[DFT (PBEsol)] AgInS2 (Amm2): computed band gap = 0.00 eV [observed: AgInS2 (I-42d): band gap = 1.87 eV (300 K)]
[PET-MAD-S 1.6 (machine-learned potential)] Zr2BiAs (R-3m): Hill-averaged shear modulus GH = 43.45 GPa, polycrystalline Young's modulus (Hill) = 112.9 GPa, elastic tensor component C11 = 147.4 GPa, elastic tensor component C12 = 55.24 GPa, elastic tensor component C13 = 74.18 GPa, elastic tensor component C33 = 140.2 GPa